Simulation summary

magnesium zirconate (R3c, no. 161)
functional: MS-B86bl
remark: doubtful
m_e*: 1.70 m_e

Pt₃PdCoNiSi₆ (Pm, no. 6)
functional: HSE12s
calculated electronic band gap: 0.00 eV

Gd2NiZn3 (Pmm2)
functional: PBEsol
formation energy: -0.37 eV atom⁻¹

rubidium tetrachloromanganate(II) (I4/mmm, no. 139)
functional: LDA
remark: not the ground state
average volume per atom: 26.7 A^3/atom
lab value: volume 29.40 Å³/atom (diffraction)